DFT results

Compound & Symmetry & Case & experiment & Theory & Remark & net magnetic moment μ [Bohr magnetons per atom] \\
\hline
TiMoPt6 & P4/mmm & - & - & HSE & - & 0.3 \\
rutile VO2 & P42/mnm & - & - & PBEsol+U & - & 0.3 \\
TiCo2Ge & Fm-3m & -1% biaxial strain in the (110) plane & unstrained TiCo2Ge (L2_1 Heusler, Fm-3m): saturation moment per atom 0.485 μB (5 K, SQUID magnetometry) & vdW-DF-cx & - & 0.4 \\
NbRhSb & F-43m & - & - & r²SCAN-L & - & 0.3 \\
tetragonal Au1 V1 & P4/nmm & on the lattice of TiAu & - & GGA-PBEsol & - & 0.3 \\
CaMn2As2 & P-3m1 & +2% biaxial strain in the (0001) plane & - & r²SCAN & not the ground state & 2.0 \\
HfAl2Mn3 & P4/mmm & - & - & LDA & doubtful: it relaxed to a cell whose proportions differ from the given one's by over 8% & 0.7 \\
Fe7Co & Im-3m & - & - & GGA-PBEsol & - & 2.2 \\
tetragonal Cd1 Fe2 Y3 & P4/mmm & on the lattice of Y3Fe2Zn & - & TASK & - & 0.6 \\
Mn2NiGe & P4/mmm & - & - & LDA (VWN) & - & 1.4 \\
trigonal Mo1 S5 Se3 V3 & P3m1 & on the lattice of W3MoS5Se3 & - & PBEsol+SOC & - & 0.2 \\
trigonal Eu1 Mn2 P2 & P$\bar{3}$m1 & - & - & HSE & - & 3.4 \\
hexagonal In1 Ni1 & P6/mmm & on the lattice of CuIn & - & GGA-PBEsol & - & 0.0 \\
hexagonal Co6 Ge2 Si1 & P$\bar{6}$2m & - & - & HSE & - & 1.1 \\
B20 MnSi & - & - & saturation moment per atom 0.2 μB (B20, spontaneous moment per Mn; helimagnetic in zero field) & AM05+SOC & - & 0.5 \\
trigonal Ca1 Ir2 O6 & P$\bar{3}$1m & - & - & HSE12s & - & 0.4 \\
tetragonal Cl2 Mn1 O2 Sr2 & I4/mmm & - & - & PBEsol+SOC & - & 0.7 \\
cubic Au1 Ni7 & Fm$\bar{3}$m & - & - & AM05 & - & 0.5 \\
cubic Co4 Ni1 Ta1 & F$\bar{4}$3m & - & - & PBEsol+SOC & - & 0.7 \\
trigonal Co1 Mn2 Ni9 & P$\bar{3}$m1 & - & - & r²SCAN & - & 1.3 \\
NiC2N2S2 & C2/m & - & - & BEEF-vdW & - & 0.3 \\
Heusler TiCo$_2$Al & Fm$\bar{3}$m & - & saturation moment per atom 0.185 μB (L2_1 Heusler) & r²SCAN & - & 0.2 \\
tetragonal N3 Ta1 V2 & P4/mmm & on the lattice of TaNb2N3 & - & MS1 & - & 0.3 \\
trigonal Co3 Ni2 Pt1 & P3m1 & - & - & HSE & doubtful: the cell isn't fully relaxed & 1.3 \\